Calculated properties

[MACE-MPA-0 (machine-learned potential)] Ba₂P₂Pb in No. 115: V/N = 34 Å³/atom
[PET-MAD-S 1.6 (machine-learned potential)] AuSi₄ in No. 68: E_f = 0.4 eV atom⁻¹
[PET-OMat-S (machine-learned potential)] In₂Ni₃Sb₂ in No. 8: V/N = 18 Å³/atom
[PET-OMAD-S (machine-learned potential)] ZrTi4N5 in Immm, -1% biaxial strain in the (001) plane: strain energy E_s = 3.054 meV per atom, average in-plane stress (σ_xx + σ_yy)/2 (tensile > 0) = -5.132 GPa
[PBEsol] Fe₉NiPdPt in No. 38, -3% isotropic strain within the (100) plane: net spin moment = 2.0 μB per atom
[PBEsol] TeZn in No. 186: V/N = 28 Å³/atom [experiment: TeZn (F-43m): volume 28.22 Å³/atom (diffraction)]
[r2SCAN] AgSn in P-6m2: V/N = 22 Å³/atom
[AM05] spinel N₄Si₃: V/N = 8 Å³/atom [experiment: N4Si3 (P63/m): volume 10.39 Å³/atom (150 K, diffraction)]
[PET-OMAD-S (machine-learned potential)] Ga₂In₂P₃Sb in No. 35 (remark: without LO-TO splitting): highest phonon wavenumber at q = 0 (without LO–TO splitting) = 317 cm-1
[PBEsol] BaTaO3 in Pm-3m: D_calc = 9.018 g/cm3, mean NN distance = 2.204 Å, lattice constant a = 4.070 Å, ⟨d⟩ from the Ta site to its 6 NNs = 2.035 Å
[LDA] MgO₄Zn₃ in No. 8: V/N = 12 Å³/atom
[PBE+D3(BJ)] S₄SnW in No. 164, in the unit cell of WReS₄: calculated energy band gap = 0.0 eV
[optB88-vdW] Sb₂SeTe in No. 166 (remark: doubtful: it relaxed to a cell whose proportions differ from the given one's by over 8%): softest optical mode frequency at q = 0 (negative if unstable) = 78.28 cm-1
[r2SCAN] AlAs₂B in No. 164 (remark: doubtful: it includes the strain energy of another functional's geometry): E_f = 0.1 eV atom⁻¹
[PET-OMat-S (machine-learned potential)] GePd₂Si₃ in No. 22 (remark: doubtful: it relaxed to a cell whose proportions differ from the given one's by over 8%): softest optical mode frequency at q = 0 (negative if unstable) = -90.36 cm-1
[PET-OMat-S (machine-learned potential)] CuInSn in No. 107: elastic stiffness constant C11 = 83.12 GPa, elastic stiffness constant C12 = 39.35 GPa, elastic stiffness constant C13 = 31.34 GPa, elastic stiffness constant C33 = 71.24 GPa, elastic stiffness constant C44 = -6.50 GPa
[PBEsol] PtSnTe₄ in No. 10: shortest center-to-vertex distance in the Te coordination polyhedron = 2.722 Å, longest Te bond length in the first coordination shell = 2.986 Å
[r2SCAN+rVV10] HfSe₂SnTe₂ in No. 156, in the unit cell of HfPtSe₂Te₂: electronic DOS in a window of about ±0.2 eV centered on the Fermi energy = 0.161 states/eV per atom
[PBEsol] PdTeSe in P21/c, +0.8% uniaxial strain along [001] (remark: doubtful: this method may have relaxed the cell to another structure than the given one): electronic DOS in a window of about ±0.4 eV centered on the Fermi energy = 0.573 states/eV per atom, strain energy E_s = 0.417 meV per atom, uniaxial stress σ (positive in tension) = 0.716 GPa
[PBE] FeCoNi in I4mm, -1% biaxial strain in the (100) plane: V/N = 11 Å³/atom
[MS2] cubic HfO₂ in No. 225: conduction-band effective mass = 0.82 m_0
[PBE0@PBE] OSn in No. 31: calculated energy band gap = 2.7 eV [experiment: OSn (P4/nmm): band gap 0.7 eV (indirect, optical absorption)]
[PBEsol] DyPt₂Si₂ in No. 129, in the unit cell of LaPt₂Si₂: electronic DOS in a window of about ±0.2 eV centered on the Fermi energy = 1.617 states/eV per atom, spin polarization around the Fermi energy = -74.74 %, maximum site-projected spin moment = 4.674 μ_B
[MACE-MPA-0 (machine-learned potential)] Ca₂GaO₆Os in No. 225 (remark: not the ground state): E_f = -2.1 eV atom⁻¹
[r2SCAN+D3(BJ)] NbMo3Se8 in Pmm2, +1.5% uniaxial strain along [001]: electronic DOS in a window of about ±0.4 eV centered on the Fermi energy = 0.254 states/eV per atom, strain energy E_s = 2.204 meV per atom, uniaxial stress σ (positive in tension) = 2.375 GPa
[PBE] Co₂GeNi₂Si in No. 6, +1.5% uniaxial strain parallel to [001]: electronic DOS in a window of about ±0.4 eV centered on the Fermi energy = 0.791 states/eV per atom, strain energy E_s = 1.560 meV per atom, uniaxial stress σ (positive in tension) = 2.805 GPa
[SevenNet-l3i5+D3(BJ) (machine-learned potential)] NbSb₂Ta in No. 44 (remark: doubtful: it relaxed to a cell whose proportions differ from the given one's by over 8%): softest optical mode frequency at q = 0 (negative if unstable) = 90.26 cm-1
[LDA] AgAlTa₆ in No. 200, +1.5% isotropic strain within the (001) plane: D_calc = 14.80 g/cm3, mean NN distance = 2.634 Å, shortest center-to-vertex distance in the Al coordination polyhedron = 2.849 Å, longest Al bond length in the first coordination shell = 2.898 Å, ε_zz (z normal to the (001) plane) = -1.004 %
[SevenNet-l3i5 (machine-learned potential)] Sn5Si3 in P3m1: V/N = 30 Å³/atom
[AM05+U] sulvanite Cu3NbS4 in P-43m: V/N = 21 Å³/atom [experiment: volume 20.80 Å³/atom (294 K, diffraction)]
[PBEsol] Co₆FeMn in No. 123, at 6 gigapascals: lattice constant a = 3.417 Å, unit cell dimension c = 6.840 Å, D_calc = 9.657 g/cm3, mean NN distance = 2.403 Å, shortest center-to-vertex distance in the Co coordination polyhedron = 2.398 Å, longest Co bond length in the first coordination shell = 2.436 Å
[PBE] NiPd in P-3m1, -1.5% uniaxial strain along [1-100]: lattice constant a = 2.668 Å, unit cell dimension c = 8.550 Å, D_calc = 10.29 g/cm3, mean NN distance = 2.535 Å, shortest center-to-vertex distance in the Pd coordination polyhedron = 2.636 Å, longest Pd bond length in the first coordination shell = 2.864 Å